Simulation summary

According to r2SCANh, monoclinic KBiSSe (Cm) has a theoretical bandgap energy of 2.06 eV.
At the r2SCAN+SOC level, Li3MgPt4Zn4 (Cm) shows a ΔEf of -0.57 eV/atom.
At the r2SCAN level, tetragonal intermetallic FeNi9Zn2 (P4/mmm) (P = 2.5 GPa) shows a net magnetic moment μ of 0.65 μB per atom.
According to SevenNet-l3i5 (machine-learned potential), rhombohedral Ge5SSe3Te (R3m) (R3m configuration, 21% heteroatomic pairs) has an E − E(R3m order, 29% unlike pairs) of -0.050 meV/atom.
According to HSEsol, cubic uranium arsenide U3As4 (I-43d) has a DOS near EF (about ±0.4 eV) of 0.387 states/eV per atom, a degree of spin polarisation around EF of 85.18 % and a highest spin magnetic moment among all atomic sites of 1.990 Bohr magnetons. In the lab, it shows an ordered moment of 1.71 μB (Th3P4 type, for U).
According to r2SCAN, monoclinic yttrium iron carbide Y2FeC2 (C2/m) (+3% (001) biaxial strain) has a DOS near EF (about ±0.2 eV) of 0.506 states/eV per atom, a degree of spin polarisation around EF of 3.28 % and a highest spin magnetic moment among all atomic sites of 1.312 Bohr magnetons.
According to MACE-MPA-0 (machine-learned potential), monoclinic tantalum molybdenum carbide Ta2Mo4C3 (C2/m) (-1.6% (001) biaxial strain) has an atomic volume of 12.7 Å^3/atom.
At the HSE06 level, InTe2 (C2/m) (remark: doubtful: it includes the strain energy of another functional's geometry) shows a ΔEf of -0.20 eV/atom.
At the PBEsol level, tetragonal intermetallic TiCo2Sn (P4/mmm) (-0.5% (001) biaxial strain) shows a DOS near EF (about ±0.2 eV) of 0.784 states/eV per atom, an avg. Fermi velocity vF of 1.951 10⁵ m/s, a degree of spin polarisation around EF of -29.19 %, a highest spin magnetic moment among all atomic sites of 0.731 Bohr magnetons, a strain energy Es of 0.617 meV/atom and a mean biaxial stress (tension positive) of -1.505 GPa. Measurements on unstrained TiCo2Sn (Fm-3m) find an ordered moment of 1.03 μB (for Co, Moment per Co).
At the r2SCAN+D3(BJ) level, Hf2SSe3 (P3m1) (-3% biaxial strain in the (0001) plane, other dimensions held) shows a mean NN distance of 2.594 Å, a minimum distance from S to its nearest neighbors of 2.516 Å and a longest center-to-vertex distance in the S coordination polyhedron of 2.516 Å.
At the PBEsol level, orthorhombic intermetallic Ti6MoCo5 (Immm) shows a net magnetic moment μ of 0.16 μB per atom.
At the SevenNet-l3i5 (machine-learned potential) level, cubic intermetallic TiNi5 (F-43m) shows a compression modulus of 228 GPa.